compound & symmetry & case & functional & atomic volume [Å3/atom] & measured \\
\hline
GaInSSe & R3m & +1.5% uniaxial strain along [11-20] & r2SCAN+D3(BJ) & 25.6 & - \\
TiSe & P6$_3$/mmc & - & DFT-PBEsol & 16.5 & volume 17.06 Å³/atom (diffraction) \\
InB7N8 & Imm2 & - & r2SCAN+D3(BJ) & 10.3 & - \\
MnCoNi6 & R-3m & - & SevenNet-l3i5 (machine-learned potential) & 11.0 & - \\
IrVSi$_2$ & Pmc2$_1$ & - & DFT-PBEsol & 13.3 & - \\
Pb$_2$Co$_2$RuMn & P$\bar{3}$m1 & +1.5% uniaxial strain along [1-100] & DFT-PBE & 16.0 & - \\
ZnMg$_2$O$_3$ & P$\bar{3}$m1 & +1% biaxial strain in the (11-20) plane & DFT-PBEsol & 9.6 & - \\
NbAlO$_4$ & P$\bar{4}$m2 & - & SevenNet-l3i5 (machine-learned potential) & 10.2 & - \\
Sc3Ga2N5 & I4/mmm & - & PET-MAD-S 1.6 (machine-learned potential) & 10.7 & - \\
Zr3TiO8 & Pm-3m & - & AM05 & 10.4 & - \\
Ti$_4$CaSrBa$_2$O$_{12}$ & I4/mmm & -1% biaxial strain in the (110) plane & DFT-PBEsol & 12.0 & - \\
Al$_3$CuNiRh & Cmcm & - & DFT (r2SCAN) & 12.9 & - \\
cubic SnBaO$_3$ & - & - & DFT-PBEsol & 14.0 & volume 13.87 Å³/atom (diffraction) \\
half-Heusler LuNiBi & F-43m & -1% biaxial strain in the (001) plane & MACE-MPA-0+D3(BJ) (machine-learned potential) & 20.8 & - \\
Bi$_2$GaIn & R3m & +1.6% biaxial strain in the (0001) plane & DFT (LDA) & 34.4 & - \\
GaYN$_2$ & Pmc2$_1$ & - & DFT-PBE & 14.7 & - \\